Simulation summary

[PBE+D3(BJ)] GaS, sheet, two layers, parallel, S over a hollow: electron affinity = 3.89 eV
[GGA-PBEsol] PdNiGeSi [Pm]: volume = 13.8 Å³ per atom
[GGA-PBE] ordered Cd0.5Hg0.5Te [P2], m/n superlattice, m = 2, n = 2: mean distance from Hg to its 2 nearest neighbours = 2.764 Å, mean distance from Cd to its 2 nearest neighbours = 2.836 Å
[GGA-PBE] tetragonal SrSi2: volume = 23.0 Å³ per atom; vs lab value: volume = 22.63 Å³/atom (diffraction)
[GGA-PBEsol] Mn2Cd2AsPI2 [P3m1], m/n superlattice, m = 1, n = 1 (remark: doubtful: it includes the strain energy of another functional's geometry): formation energy = -0.08 eV per atom
[GGA-PBE] YHfC4 [Pmmm] (remark: doubtful: it includes the strain energy of another functional's geometry): formation energy = 0.26 eV per atom
[PET-MAD-S 1.6 (machine-learned potential)] ordered Al0.5Ga0.5P [P-4m2], m/n superlattice, m = 2, n = 2: volume = 20.4 Å³ per atom
[LDA] VS2, sheet, two layers, turned 180°, S over V: calculated band gap = 0.00 eV
[PET-OMat-S (machine-learned potential)] hexagonal NiSe [P6_3/mmc]: volume = 15.4 Å³ per atom; vs lab value: volume = 15.55 Å³/atom (diffraction)
[PET-OMat-S (machine-learned potential)] TiZrN2 [C2/m]: formation energy = -1.75 eV per atom
[GFN1-xTB (tight binding)] MoSeS [Pm], 1 + 1 superlattice (remark: doubtful: it relaxed to a cell whose proportions differ from the given one's by over 8%): volume = 18.8 Å³ per atom
[PBE+SOC] BaAsP [P6/mmm], m/n superlattice, m = 1, n = 1: density of states within about 0.4 eV of the Fermi level = 0.452 states/eV per atom
[PW91] Ta4MoWCo2 [P4/mmm], m/n superlattice, m = 1, n = 1: magnetic moment = 0.24 μB per atom
[GW (G0W0@LDA)] WMoS2TeSe [P3m1], m/n superlattice, m = 1, n = 1 (remark: doubtful): calculated band gap = 1.03 eV
[GGA-PBEsol] 4H-ZnS: electron effective mass = 0.17 electron masses; vs lab value: ZnS (F-43m): electron mass = 0.2 m_e (infrared cyclotron resonance in pulsed fields)
[HSE06] WSSe, sheet, two layers, parallel, Se over W (remark: doubtful): electron affinity = 4.53 eV
[GGA-PBE] KAgTa2O6 [P4/mmm], m/n superlattice, m = 1, n = 1 (remark: doubtful): hole mass (harmonic mean over directions) = 1.677 m_e
[GGA-PBE] MnCoPt3Ni3 [Pmm2], m/n superlattice, m = 1, n = 1: magnetic moment = 1.06 μB per atom
[GGA-PBE] ZrWC [P3m1]: calculated band gap = 0.00 eV
[r²SCAN] CoNiSi2 [Pmm2]: density of states within about 0.4 eV of the Fermi level = 0.275 states/eV per atom, spin polarisation near the Fermi level = -31.10 %, largest spin moment on one atom = 0.570 μB
[r²SCAN] ZnPbHg2S2Te2 [P3m1], m/n superlattice, m = 3, n = 3: formation energy = -0.30 eV per atom
[WC] Au2CuIn [Pmmm] (remark: doubtful: it includes the strain energy of another functional's geometry): formation energy = -0.11 eV per atom
[GGA-PBEsol] cristobalite-like GeSe2 [I-42d]: volume = 26.8 Å³ per atom
[GGA-PBE] In4AlGaSb6 [P3m1], m/n superlattice, m = 2, n = 2: density = 5.175 g/cm³, mean distance to the nearest neighbour = 2.784 Å, lattice constant a = 4.605 Å, lattice constant c = 44.95 Å, mean distance from Ga to its 4 nearest neighbours = 2.755 Å, mean distance from Al to its 4 nearest neighbours = 2.756 Å